Simulation summary

Sn2GeSeTe2 in P3m1, (0001) biaxial strain, ε = -2%; HLE17; calculated Eg 0.62 eV
In2SSe2 in Immm; HSE06 hybrid DFT; calculated Eg 0.62 eV
SnPb5S5Se in P3m1; HSE06 hybrid DFT; calculated Eg 0.50 eV
Ge3S4Te2 in P3m1; HSE06+D3(BJ); calculated Eg 0.00 eV
Y2AsSb in P-3m1; HSE06 hybrid DFT; calculated Eg 0.00 eV
CTe2 in Pbcn; r2SCAN+D3(BJ); calculated Eg 0.99 eV
MgSiAsP in C2, I212121 order; MGGAC; calculated Eg 2.00 eV
ullmannite-type BiIrSe, +1.6% uniaxial deformation along [111]; DD-r2SCANH; calculated Eg 0.94 eV
ZrMoSe3Te in Pm; r2SCAN+rVV10; calculated Eg 0.00 eV
α-tetrathiafulvalene (C6H4S4) in P21/c, at 8 GPa; r2SCAN+D4; calculated Eg 0.78 eV
Al5InP2As4 in P3m1, +2% uniaxial strain along [1-100], other dimensions held; evGW@r2SCAN; calculated Eg 1.37 eV
VNbCaO6 in Cm; HSE06 hybrid DFT; calculated Eg 4.06 eV
CrInCs2Cl6 in Fm-3m; r2SCAN+rVV10 (remark: not the ground state); calculated Eg 1.59 eV
cotunnite HfO2, +1% uniaxial deformation along [010]; HSE06 hybrid DFT; calculated Eg 5.05 eV; vs experimental value: unstrained HfO2 (monoclinic, P21/c): band gap = 5.7 eV
TiGeO4 in I-4, using the SiGeO4 cell parameters; GW (G0W0@HSE06); calculated Eg 7.87 eV
ScSb3Se4Te2, 2D form; DFT-LDA; calculated Eg 0.85 eV
Pd3Ni2Rh4 in Immm; r2SCAN meta-GGA; calculated Eg 0.00 eV
zinc-blende BeS in F-43m, (111) biaxial strain, ε = +0.75%; HSE06 hybrid DFT; calculated Eg 4.05 eV; vs experimental value: unstrained BeS (F-43m): band gap = 5.5 eV
Pt2S2SeTe in Cm; rev-vdW-DF2; calculated Eg 0.00 eV
Y4CNS2 in P2/m, (001) biaxial strain, ε = +0.8%; HSE06 hybrid DFT; calculated Eg 0.00 eV
Mo5Ni in Cmmm; DFT (PBEsol); calculated Eg 0.00 eV
NbTa3O10 in Cm, (001) biaxial strain, ε = -1.6%; DFT (PBEsol); calculated Eg 2.25 eV
TiZnO3 in I4/mcm; DFT-LDA; calculated Eg 1.53 eV; vs experimental value: TiZnO3 (R-3): band gap = 3.1 eV
Sn6AuAg2Ni3Pd3 in R3, (10-10) biaxial strain, ε = +1%; optPBE-vdW; calculated Eg 0.00 eV
4H-Ge, +3% strain along [0001], no Poisson relaxation; HSEsol; calculated Eg 0.29 eV
In8AuAg3 in Ibam; HSE12; calculated Eg 0.00 eV
TiZr3O8 in I-42m, (001) biaxial strain, ε = +1.6%; HLE17; calculated Eg 3.35 eV
Re5Si in Cmmm, using the Re5Ga cell parameters; HSE06 hybrid DFT; calculated Eg 0.00 eV
Tl3Pu in Pm-3m, (111) biaxial strain, ε∥ = +4.5%, ε⊥ = 0; HSE06 hybrid DFT; calculated Eg 0.00 eV
famatinite (Cu3SbS4), +1.6% uniaxial deformation along [110]; HSE06 hybrid DFT (remark: doubtful); calculated Eg 0.41 eV; vs experimental value: unstrained Cu3SbS4 (tetragonal famatinite, I-42m): band gap = 0.9 eV (ceramic, 300 K, diffuse reflectance)
Cd2GeSiN4 in I-42m, (001) biaxial strain, ε = +3%; DFT-LDA; calculated Eg 0.37 eV
Li2PbGeS3Se in Cm, Cm order with 50% unlike pairs; HSE06 hybrid DFT; calculated Eg 2.79 eV